According to VASP (PBEsol with hybrid band edges), Na-doped SnSe (10^19.5 cm⁻³) grown at 700 °C with an anion share of 1 (remark: in holes, at the solubility limit) has a log10 of the doping limit per cm³ of 20.44.
According to our DFT code (r2SCAN), CuGaSe2, doped with 10^20.7 cm⁻³ Zn, grown at 950 °C with anion share 0.85 and copper share 1 has an acceptor level of 0.0408 eV, a log10 of the solubility per cm³ of 21.29 and a supersaturation of -0.168 eV.
At the r2SCAN level, Si: silicon with 3 B and 1 Ga added, and 3 Si removed, structure f6c3f0 shows an energy from the start of -0.60 eV.
According to HSE06, K2PdF6 (P-3m1) has a calculated band gap of 4.39 eV.
At the PBEsol level, the system AlGaIn2Sb4 shows an energy above the binaries of 12.2 meV per atom.
According to vdW-DF-cx, CaGeCl4 (P2/c) has a volume of 26.3 Å³/atom.
At the PBE level, BaAlSi (P-6m2) shows a calculated band gap of 0.00 eV.
At the HSE06 level, Nd3N2SeBr (Pnma) (remark: 4f levels left out) shows a calculated band gap of 1.85 eV.
According to r2SCAN, AcPd2Al(101) (Pnma) has a work function of 2.60 eV.
At the r2SCAN level, LaRu2C2 (Fddd) shows a density of 8.59 g/cm³, an energy above competing phases of 40 meV/atom, a cohesive energy of 6.55 eV/atom and a states at Fermi level of 0.51 per eV per atom.
According to r2SCAN, LaSm3Bi8O18 (P1) has a density of 8.67 g/cm³ and an energy above competing phases of 34 meV/atom.
In the lab, TaON (P21/c) shows a volume of 10.66 Å³/atom (diffraction). According to r2SCAN, cotunnite TaON has a volume of 9.2 Å³/atom.
At the r2SCAN level, La2O2Te(001) (I4/mmm) shows a surface energy of 0.70 J/m2.
According to r2SCAN+rVV10, MgAl2Te4 (R-3m) has a net moment of 0.00 μB/atom.
At the r2SCAN+rVV10 level, CsCu3O2 (P21/m) shows an energy of formation of -0.74 eV/atom.
According to HSE06, NaSmTe2 (R-3m) (remark: 4f levels left out) has a calculated least direct gap of 2.82 eV.
At the HSE06 level, InGaTe5 (I-4) shows a calculated band gap of 1.54 eV.
At the r2SCAN level, LaIrZn (Pnma) shows a density of 10.60 g/cm³, an energy above competing phases of 7 meV/atom, a cohesive energy of 4.84 eV/atom and a states at Fermi level of 0.48 per eV per atom.
At the r2SCAN+rVV10 level, BaCeN2(11-20) (P63/mmc) shows a surface energy of 0.99 J/m2.
According to HSE06, ScGaO3 (R-3) has a calculated band gap of 6.20 eV.
At the r2SCAN+rVV10 level, Bi2O2Te (I4/mmm) shows a density of 9.58 g/cm³, an energy above competing phases of -32 meV/atom and a cohesive energy of 3.68 eV/atom.
In experiments on Bi2GeTe4 (R-3m), the formation enthalpy is -149.8 kJ/mol (powder, 298 K, EMF of concentration cells). According to r2SCAN, Bi2GeTe4 (R-3m) has an energy of formation of -0.19 eV/atom.
According to DD-r2SCANH, Be4Al5B11O28 (P2) has a calculated band gap of 11.29 eV.
According to vdW-DF-cx, Be4TeSe3 (P3m1) has an energy of formation of -0.68 eV/atom.